Calculated properties

formula	symmetry	system	method	calculated lowest direct band-gap energy E_dir [eV]	experiment
SiO2 (silica)	I4_1/amd, No. 141	(100) facet, 3.5 Å film	PBE0@PBE	7.810	bulk SiO2 (P42/mnm): optical gap 8.75 eV (single crystal, 290 K, optical absorption threshold)
K2Se3	Cmc21	(110) surface, 12.0 Å film	HSE06@PBE	1.730	-
Cd2HgSTe2	Imm2, No. 44	(010) facet, 8.9 Å film	DFT (LDA)	0.774	-
wurtzite Si0.5Ge0.5	-	-	HSE06@PBE	1.070	-
InGaO3	R-3	-	HSE06@PBE	3.715	InGaO3 (β-Ga2O3 type, C2/m): band gap 3.3 eV (approximate)
hexagonal sodium antimonide	P6_3/mmc, No. 194	(0001) facet, 4.8 Å film	HSE06@PBE	1.098	Na3Sb (hexagonal, P63/mmc): band gap 1.1 eV (n-type photocathode)
open-framework Si (Si24)	Cmcm	-	DFT-PBE	0.590	smallest direct gap 1.39 eV (powder, optical absorption edge)
TiGe2O6	C2	(001) surface, 17.6 Å film	MS2	4.281	-